DFT results

formula & space group & expt. & theory & mean atomic volume [Å³/atom] \\
\hline
TlCdBr3 & Pnma & volume = 29.86 Å³/atom (diffraction) & PBE & 32.4 \\
C15 PrPt₂ & - & volume = 19.09 Å³/atom (diffraction) & r2SCAN & 19.7 \\
GdIrSi₃ & I4mm & - & r2SCAN & 17.2 \\
K₂Ga₂GeAs₄ & Ibam & - & r2SCAN & 26.8 \\